First-principles data

Cu₂NbNi (P4mm, No. 99) | HISS (remark: without LO-TO splitting) | highest zone-center phonon: 263 cm-1
AsBr₅ClCs₂Na (I4mm, No. 107) | HSE06 | volume: 34.2 Å³/atom
Au₃Ir (I4/mmm, No. 139) | r2SCAN | volume: 16.6 Å³/atom
BrPbTeTl (R3m, No. 160), fixed TlPbTeCl cell | PBEsol (remark: without LO-TO splitting) | highest zone-center phonon: 120 cm-1
β-NaFeO2-type magnesium silicon nitride, -1.2% uniaxial deformation along [100] | r2SCAN | lattice constant a: 5.209 Å | lattice constant b: 6.489 Å | lattice constant c: 4.988 Å | density: 3.167 g/cm³ | mean distance to the nearest neighbour: 1.820 Å | shortest distance from N to its first shell of neighbours: 1.732 Å [lab value: MgSiN2 (Pna21): a = 5.282, b = 6.459, c = 4.986 Å (293 K, powder XRD, on the paper's own axes); unstrained MgSiN2 (Pna21): density 3.14 g/cm³ (ceramic, 300 K)]
GaO₈PV₂ (C2/m, No. 12) | r2SCAN | mean distance from the P site to its 6 nearest neighbours: 1.717 Å
C₂HfNbTa (Imm2, No. 44), (001) biaxial strain, ε_∥ = +2%, ε_⊥ = 0 | LDA | density of states within about 0.2 eV of the Fermi level: 0.331 states/eV per atom
ordered In₀.₆Al₀.₄N (I4̄m2, No. 119) | r2SCAN | density: 5.834 g/cm³ | mean distance to the nearest neighbour: 2.035 Å | lattice constant a: 3.350 Å | lattice constant c: 23.77 Å | mean distance from the N site to its 4 nearest neighbours: 2.059 Å